beta-mercuric chromate | DFT (r2SCAN) | net spin moment 0.0 μ_B/atom
Mn2IrPt in Cmmm | DFT (r2SCAN) | net spin moment 0.0 μ_B/atom
β-PdCu | DFT (r2SCAN) | net spin moment 0.0 μ_B/atom
MnB in I41/amd | DFT (r2SCAN) | net spin moment 1.1 μ_B/atom [expt.: MnB (Pnma): saturation moment per atom = 0.92 μB (10 K, vibrating sample magnetometry)]